Simulation summary

At the r2SCAN level, a (001) slab of PdRuSbTe$_3$ [P2$_1$] (slab: large) shows an E$_{ads}$ of OH (r2SCAN) of 0.62 eV, an E$_{ads}$ of OOH (r2SCAN) of 3.69 eV and an adsorption energy of OH relative to that of OOH at the r²SCAN level of -3.07 eV. According to r2SCANh, Ca$_{23}$InPaW$_7$O$_{48}$ [P$\bar{1}$] has a ΔE$_f$ of -3.06 eV/atom. At the r2SCAN level, La32CTe23 [I-4] shows a calculated density of 6.92 g/cc, a decomposition energy (negative if stable) of 63 meV/atom, a cohesive energy per atom of 4.77 eV/atom and a density of states at the Fermi level of 0.43 per eV per atom. According to r2SCAN0, SrPd7BrF15 [R3] (remark: the magnetic order is undecided) has a magnetization M of 0.08 μB/atom. According to r2SCAN+rVV10, GdPd$_{15}$Se$_{31}$Cl [P1] has a G-modulus of 20 GPa and a modulus of elasticity in tension of 52 GPa. According to HSE06, SnP$_2$N$_4$ [Cmm2] has a calculated energy gap including spin-orbit interaction of 3.77 eV. According to r2SCAN, KPa$_2$ScP$_4$ [R$\bar{3}$m] has a cell volume per atom of 23.9 Å^3/atom. According to r2SCAN, Y$_2$Zn$_3$N$_4$ [P2$_1$/m] has a cell volume per atom of 13.0 Å^3/atom. At the the study of doping limits (r2SCAN+rVV10, against HSE06's band edges) level, ZnTiN$_2$ [Pm] shows a p-type pinning level E$_{pin}$ − E$_{VBM}$ of 1.05 eV, an n-type doping limit (E$_{CBM}$ − E$_F$) of 1.26 eV and a lower of the n-type and p-type doping limits of 1.05 eV. According to HSE06, Hf$_3$TiGe$_7$TcF$_{32}$ [Cm] has a calculated energy gap of 3.18 eV. According to r2SCAN+rVV10, Cu₂HgSnSeS₃ [Cm, no. 8] has a ΔE$_f$ of -0.37 eV/atom. According to the study of adsorption in HSE06+D4 (starting from r2SCAN's structures), a (01$\bar{1}$2) slab of delafossite CuRhO$_2$ [R$\bar{3}$m] has an adsorption energy E$_{ads}$ of CO calculated using HSE06 with the D4 dispersion correction of -1.89 eV, an adsorption energy E$_{ads}$ of H$_2$O calculated using HSE06 with the D4 dispersion correction of -1.21 eV and an adsorption energy of CO relative to that of H$_2$O at the HSE06-D4 level of -0.69 eV. At the RPBE level, a (001) slab of Ti$_{33}$N$_{40}$ [P4/m] (slab: large) shows a DFT-RPBE adsorption energy E$_{ads}$ of H of -0.65 eV. At the r2SCAN level, the (11-216) surface of SrO [P63/mmc] (remark: on (1 1 −2 16), C next to Sr, H to O and Sr) shows a r²SCAN barrier height E$_b$ for dissociative chemisorption of gaseous CH$_4$ of 0.33 eV, a dissociation barrier of adsorbed CH$_4$ (r2SCAN) of 0.53 eV and an energy of the CH$_4$ dissociation transition state with the r2SCAN functional of 0.33 eV. According to HSE06, Tl2Ti2O5 [C2/m] has a calculated energy gap of 3.37 eV. According to r2SCAN, the (0001) surface of CaZnSi [P63/mmc] has a non-dissociative NH$_3$ adsorption energy with the r2SCAN functional of -0.86 eV. At the PBEsol level, CoGa [P213] (remark: the magnetic order is undecided) shows a magnetization M of 0.17 μB/atom. At the r2SCAN level, a (221) slab of Sc$_8$C$_2$N$_3$ [C2/m] shows a vacuum work function of 2.83 eV. According to r2SCAN+U+rVV10, CuAu2O4 [I41/a] has a calculated density of 10.48 g/cc and a decomposition energy (negative if stable) of -8 meV/atom. According to r2SCAN, the (10-10) surface of Al3BC [P63/mmc] has an ionisation energy of 3.88 eV. According to r2SCAN, a (131) slab of Sn$_6$Sb$_4$OTe [Cm] (remark: on the O side of (131), O next to Sn, H to O) has a dissociation barrier of adsorbed H$_2$O (r2SCAN) of 0.07 eV, an energy of the H$_2$O dissociation transition state with the r2SCAN functional of -0.27 eV and an adsorption energy ΔE$_{ads}$ of H$_2$O dissociated into neighboring fragments, calculated with r2SCAN of -0.37 eV. According to LDA, Pd5PbBi [Cm] has a calculated density of 13.49 g/cc and a density of states at the Fermi level of 0.39 per eV per atom. In experiments on MgTa2O6 (P42/mnm), the volume is 11.38 Å³/atom (diffraction). At the r2SCAN level, MgTa$_2$O$_6$ [Pbcn] shows a cell volume per atom of 11.6 Å^3/atom. At the RPBE level, the (10-12) surface of MgHf2N3 [P-3m1] (slab: large) shows a DFT-RPBE adsorption energy E$_{ads}$ of H of -0.35 eV.